{"compound": "Hg2InRbTe4 (010)", "space_group": "I222", "system": "8.8 Å film", "method": "HSE06 hybrid DFT", "calculated E_gap [eV]": 2.68}
{"compound": "La3Ir", "system": "(100) film, about 11 Å thick, with Y for the outermost La", "method": "HSE06 hybrid DFT", "workfunction [eV]": 2.99}
{"compound": "LaC8", "space_group": "P6/mmm", "system": "(10-11) surface, 9.5 Å film", "method": "DFT (PBEsol)", "workfunction [eV]": 1.99}
{"compound": "GaNb5Sb2", "space_group": "C2/c", "method": "HSE06 hybrid DFT", "D(E) averaged from about 0.4 eV below to about 0.4 eV above E_F [states/eV per atom]": 0.407}
{"compound": "Sc3Ga", "space_group": "P63/mmc", "system": "(10-10) surface, 10.7 Å film", "method": "DFT (PBEsol)", "calculated E_gap [eV]": 0.00}
{"compound": "Ca5Pd4Rh (110)", "space_group": "P4/mmm", "system": "5.0 Å film", "method": "DFT (PBEsol)", "surface energy [J/m2]": 0.81}
{"compound": "CaPZn (001)", "space_group": "C2/m", "system": "12.5 Å film", "method": "rSCAN", "remark": "doubtful: it includes the strain energy of another functional's geometry", "surface energy [J/m2]": 0.55}
{"compound": "Cu6NiRh", "space_group": "P4/mmm", "system": "substitutional Ag impurity at the Cu site (next to 8 Cu and 4 Rh), 1 in 24", "method": "TM", "D(E) averaged from about 0.4 eV below to about 0.4 eV above E_F [states/eV per atom]": 0.786}
{"compound": "L12 trinickel silicide (311)", "system": "6.3 Å film", "method": "HSE06 hybrid DFT", "workfunction [eV]": 4.70}
{"compound": "Y2MnNiO6", "space_group": "C2/m", "method": "r2SCAN meta-GGA", "lattice parameter a [Å]": 9.259, "unit-cell edge length b [Å]": 5.281, "unit-cell parameter c [Å]": 5.363}
{"compound": "N2NbV", "space_group": "P-6m2", "method": "r²SCAN+D3(BJ)-ATM", "D(E) averaged from about 0.4 eV below to about 0.4 eV above E_F [states/eV per atom]": 0.313}
{"compound": "Ba2O5W", "space_group": "Pnma", "experimental value": "band gap = 3.9 eV (powder, UV-vis diffuse reflectance)", "method": "SOGGA", "calculated largest spacing between adjacent energy levels near the Fermi level [eV]": 2.846, "calculated occupied-unoccupied gap [eV]": 2.846}
{"compound": "Cu3AsSe4", "space_group": "I-42m", "system": "S substituting for Se, 1 in 16", "method": "HSE06 hybrid DFT", "substitution energy E_sub [eV]": -0.08}
{"compound": "Mg4MnPd5 (110)", "space_group": "P4/mmm", "system": "4.3 Å film", "method": "HSE12s", "remark": "not the ground state", "net spin moment [Bohr magnetons per atom]": 0.49}
{"compound": "Cl6LiRb2V", "space_group": "R-3m", "system": "substitutional Tl impurity at the Rb site (site 1 of 2), 1 in 8", "method": "r2SCAN meta-GGA", "remark": "doubtful", "D(E) averaged from about 0.4 eV below to about 0.4 eV above E_F [states/eV per atom]": 0.200}
{"compound": "rhombohedral praseodymium aluminate", "method": "DFT (PBEsol)", "net spin moment [Bohr magnetons per atom]": 0.40}
{"compound": "BaCF2MnO3", "space_group": "P63/m", "system": "neutral vacant Ba site, 48-atom cell, from the pure elements", "method": "r²SCAN+rVV10", "remark": "doubtful: the cell's symmetry or starting geometry may have kept it from a lower structure", "formation energy E_f [eV]": 7.89}
{"compound": "B2BeC2", "space_group": "Pmmn", "system": "neutral Be-on-B antisite defect (site 3 of 3), 40-atom cell, from the pure elements", "method": "SCAN+rVV10", "remark": "doubtful: it includes the strain energy of another functional's geometry", "formation energy E_f [eV]": 2.78}
{"compound": "Zr3Au3Cu2", "space_group": "P-62m", "system": "Sc substituting for Zr, 1 in 9", "method": "SG4", "remark": "doubtful: it includes the strain energy of another functional's geometry", "substitution energy E_sub [eV]": -0.42}
{"compound": "Pt7Rh5", "space_group": "C2/m", "system": "substitutional Ir impurity at the Pt site (next to 6 Pt and 6 Rh), 1 in 21", "method": "OFR2", "remark": "doubtful: it includes the strain energy of another functional's geometry", "substitution energy E_sub [eV]": 0.06}
{"compound": "Ga3PtRu2 (101)", "space_group": "P4/mmm", "system": "8.6 Å film", "method": "DFT (PBEsol)", "D(E) averaged from about 0.2 eV below to about 0.2 eV above E_F [states/eV per atom]": 0.585}
{"compound": "HfK2O6Ta", "space_group": "Fm-3m", "system": "substitutional Cs impurity at the K site, 1 in 8", "method": "AM05", "remark": "doubtful: it includes the strain energy of another functional's geometry", "substitution energy E_sub [eV]": 1.13}
{"compound": "wolframite-type magnesium tungstate", "experimental value": "band gap = 4.06 eV (wolframite, direct, optical absorption)", "method": "evGW@r²SCAN", "calculated largest spacing between adjacent energy levels near the Fermi level [eV]": 6.219, "calculated occupied-unoccupied gap [eV]": 6.219}
{"compound": "Ca2MgO3 (001)", "space_group": "Immm", "system": "4.9 Å film", "method": "evGW0@r²SCAN", "remark": "doubtful", "calculated minimum direct band gap [eV]": 3.748}
{"compound": "AgCo2Cu", "space_group": "R-3m", "method": "DFT (PBEsol)", "remark": "without LO-TO splitting", "maximum zone-center phonon frequency (no LO-TO splitting) [1/cm]": 267}
{"compound": "Ca4MgTe5", "space_group": "Immm", "method": "DFT (PBEsol)", "volume [A^3/atom]": 30.2}
{"compound": "CHf2Sb (11-20)", "space_group": "R-3m", "system": "10.1 Å film", "method": "rev-vdW-DF2", "calculated E_gap [eV]": 0.00}
{"compound": "SSeZr", "space_group": "Pm", "system": "substitutional Ta impurity at the Zr site (next to 4 S and 2 Se), 1 in 8", "experimental value": "SSeZr (P-3m1): band gap = 1.46 eV (single crystal, n-type, approximate)", "method": "HSE06+D3(BJ)", "calculated largest spacing between adjacent energy levels near the Fermi level [eV]": 0.564, "calculated occupied-unoccupied gap [eV]": 0.000}
{"compound": "YWN3", "space_group": "C2/c", "system": "(001) surface, 8.7 Å film", "method": "DFT (PBEsol)", "calculated E_gap [eV]": 1.59}
{"compound": "MgRu4Ti5Zr2", "space_group": "Imma", "system": "far pair", "method": "r2SCAN meta-GGA", "D(E) averaged from about 0.4 eV below to about 0.4 eV above E_F [states/eV per atom]": 0.694, "binding energy E_b of the defect pair (negative for attraction) [eV]": 0.079}
{"compound": "RbLiPbCl6", "space_group": "P312", "system": "(11-20) surface, 6.6 Å film", "method": "HSE06 hybrid DFT", "calculated minimum direct band gap [eV]": 3.123}
{"compound": "C2GaNb3", "space_group": "P63/mmc", "system": "substitutional Hf impurity at the Nb site (3-fold site), 1 in 24", "method": "r2SCAN meta-GGA", "substitution energy E_sub [eV]": -0.46}